Simulation summary

[r²SCAN] SnHf3Ba4O12 (No. 123): volume = 14.5 Å³/atom
[optB88-vdW] Au2Nb3 (No. 139): density of states within about 0.2 eV of the Fermi level = 0.714 states/eV per atom
[HSE06] TaCo2Al (Fm-3m), -1.5% uniaxial strain along [110]: volume = 13.0 Å³/atom
[r²SCAN] SnLu4C2Sb (No. 187), with the lattice vectors of Sc4SnC2Sb: density of states within about 0.2 eV of the Fermi level = 0.286 states/eV per atom
[PET-OMAD-S+D3(BJ) (machine-learned potential)] β-vanadium(V) oxide (No. 11), (001) biaxial strain, ε = -1.2%: volume = 10.8 Å³/atom; vs expt.: unstrained V2O5 (Pmmn): volume = 12.91 Å³/atom (diffraction)
[HSEsol+SOC] MoW4 (No. 2): volume = 15.5 Å³/atom
[HSEsol] Ti3ZrC2 (No. 6): density of states within about 0.2 eV of the Fermi level = 0.451 states/eV per atom
[r²SCAN+SOC] Al2NbC2 (No. 166): formation energy = -0.26 eV/atom
[SCAN+rVV10] AgYO2 (No. 12): volume = 16.3 Å³/atom
[HSE06] AgRhSe2 (R3m), on the lattice of KRhSe2: computed smallest direct gap = 1.067 eV
[AM05] Mo2W (No. 63): computed band gap = 0.00 eV
[TPSS] Al2In2ScZr3 (No. 107) (remark: doubtful: it includes the strain energy of another functional's geometry): formation energy = -0.42 eV/atom
[r²SCAN+SOC] Ta3Nb3C4 (Amm2): formation energy = -0.26 eV/atom
[r²SCAN] Co2SrGe2 (No. 139), with the lattice vectors of SrRu2Ge2: computed band gap = 0.00 eV
[HSE06] half-Heusler CoZrAs, (001) biaxial strain, ε = -1.2%: computed band gap = 1.87 eV
[r²SCAN+rVV10] TaSc6SbO2 (No. 225): density of states within about 0.2 eV of the Fermi level = 1.171 states/eV per atom
[PET-OMat-S (machine-learned potential)] AlFeCr2 (No. 47): lowest optical phonon at the zone centre (negative if imaginary) = 139.7 cm⁻¹
[PBEsol+DMFT] CrHfAs2 (P-3m1), +2% biaxial strain in the (0001) plane: largest lasting moment of a d shell in the paramagnet = 3.299 μB, largest instantaneous moment of a d shell = 3.553 μB
[r²SCAN] ferroelectric orthorhombic hafnia, -3% strain applied along the [001] axis: volume = 10.8 Å³/atom; vs expt.: unstrained HfO2 (P21/c): volume = 11.53 Å³/atom (diffraction)
[PBEsol] Si3CSn2 (No. 44): density of states within about 0.2 eV of the Fermi level = 0.188 states/eV per atom, shear modulus (Hill average) = 36.53 GPa, Young's modulus (Hill average) = 95.81 GPa, Poisson's ratio (Hill average) = 0.311, Vickers hardness (empirical estimate) = 5.516 GPa, longitudinal speed of sound in a polycrystal = 5.426 km/s
[PBEsol] Sc2La2Si2N (No. 139): phonon-limited resistivity at 300 K = 102.1 μΩ cm
[PBEsol] Nb2MnRu (Fm-3m): bulk modulus = 248 GPa
[HSE06] In2GaNaF6 (No. 166) (remark: without LO-TO splitting): highest zone-center phonon frequency = 515 cm-1
[PET-MAD-S 1.6 (machine-learned potential)] Zn3Hg2S2Te3 (No. 160): shear modulus (Hill average) = 19.36 GPa, Young's modulus (Hill average) = 51.34 GPa, elastic constant C11 = 76.77 GPa, elastic constant C12 = 33.88 GPa, elastic constant C13 = 32.30 GPa, elastic constant C33 = 92.39 GPa